Computed values

Crystal, Symmetry, Functional, Result, experimental value
Rb2Ba2IrO6, C2/m, DFT-HSE06, theoretical least direct gap 2.23 eV, -
K2CaHgF6, P21/c, DFT-HSE06, theoretical least direct gap 5.57 eV; theoretical band gap with spin-orbit coupling 5.20 eV; theoretical least direct gap with spin-orbit coupling 5.44 eV, -
Sr₄AsSe₂Cl, "I4/mmm, tetragonal", r2SCAN+rVV10, theoretical least direct gap 1.49 eV, -
Bi₄GeTe₇, "P3̄m1, trigonal", GW (G0W0@r2SCAN), theoretical least direct gap 0.99 eV; quasiparticle weight at valence top 0.76; quasiparticle weight at conduction bottom 0.77, "band gap = 0.21 eV (powder, temperature dependence of resistivity in the intrinsic region)"
RbNa₂VO₄, "I4̄2m, tetragonal", DFT-r2SCAN, theoretical least direct gap 4.27 eV, -
KCa3SbO6, R-3c, DFT-r2SCAN, theoretical least direct gap 3.92 eV; theoretical band gap with spin-orbit coupling 3.78 eV, -
C₄H₁₆In₂N₂S₇Sb₂, "C2/c, monoclinic", DFT-HSE06, theoretical least direct gap 3.73 eV; theoretical band gap with spin-orbit coupling 3.62 eV; theoretical least direct gap with spin-orbit coupling 3.69 eV, -
Na2PtF6, P42/mnm, DFT-HSE06, theoretical least direct gap 4.93 eV; theoretical band gap with spin-orbit coupling 4.75 eV; theoretical least direct gap with spin-orbit coupling 4.75 eV, -
CsGdMo₂O₈, "P2/c, monoclinic", DFT-HSE06, theoretical least direct gap 5.05 eV, -
ZnSbF₇, "Imma, orthorhombic", DFT-HSE06, theoretical least direct gap 5.72 eV; theoretical band gap with spin-orbit coupling 5.72 eV; theoretical least direct gap with spin-orbit coupling 5.72 eV, -
TlMnF₄·H₂O, "C2/c, monoclinic", DFT-HSE06, theoretical least direct gap 3.58 eV; theoretical band gap with spin-orbit coupling 3.52 eV, -
CsNbS3, P21/m, r2SCAN+rVV10, theoretical least direct gap 1.01 eV, -
C₁₂H₈Br₂GeN₂, "C2/c, monoclinic", DFT-HSE06, theoretical least direct gap 2.34 eV; theoretical band gap with spin-orbit coupling 2.23 eV, -
C₄H₈Br₂N₄, "P2₁/c, monoclinic", DFT-HSE06, theoretical least direct gap 4.90 eV; theoretical band gap with spin-orbit coupling 4.75 eV, -
PuTeBr, Cmcm, DFT-HSE06, theoretical least direct gap 2.31 eV, -
Cd₂ScSbO₆, "R3, rhombohedral", DFT-HSE06, theoretical least direct gap 3.64 eV; theoretical band gap with spin-orbit coupling 3.63 eV; theoretical least direct gap with spin-orbit coupling 3.63 eV, -